First-principles data

Q: What does r2SCAN meta-GGA give for BaAu3Ga4 (P4/mmm)?
A: The N(E) within ~0.2 eV of EF is 0.402 states/eV per atom.

Q: What does DFT (PBEsol) give for K2MgHfO4 (C2/m)?
A: The a is 12.23 angstrom, the unit-cell edge length b is 3.194 angstrom, the lattice parameter c is 5.533 angstrom, the mass density is 5.358 g/cm³, the mean nearest-neighbor separation is 2.241 angstrom and the β (conventional cell) is 98.44 deg.

Task: estimate the SevenNet-0 (machine-learned potential) result for Ni3ZnC (Pm-3m).
Answer: average volume per atom 10.7 Å3/atom

Task: estimate the DFT (PBEsol) result for IrCu5 (R-3m) (at a pressure of 1.5 GPa).
Answer: a 4.287 angstrom, lattice parameter c 14.50 angstrom, mass density 11.01 g/cm³, mean nearest-neighbor separation 2.376 angstrom, smallest first-neighbour distance of copper 2.340 angstrom and maximum distance from Cu to its first-shell neighbors 2.532 angstrom

Q: What does rVV10 give for Ge2Au2Te5 (P-3m1)?
A: The lowest zone-center optical phonon frequency (negative if imaginary) is -44.71 1/cm.

Task: estimate the DFT (PBE) result for LuMn2Fe2Ge2 (P21212).
Answer: magnetic moment per atom 0.00 μB per atom

Q: What does SCAN give for rhombohedral lanthanum ferrite (moments aligned ferromagnetically)?
A: The N(E) within ~0.2 eV of EF is 0.251 states/eV per atom, the spin polarisation of the electronic states near the Fermi level is -16.00 % and the maximum site-projected spin moment is 4.049 Bohr magnetons.
In the lab, LaFeO3 (orthorhombic perovskite, Pnma) shows an ordered moment of 4.6 μB (for Fe).

Task: estimate the SevenNet-0 (machine-learned potential) result for As3N5 (Imm2) (+1.2% biaxial strain in the (100) plane).
Answer: average volume per atom 12.3 Å3/atom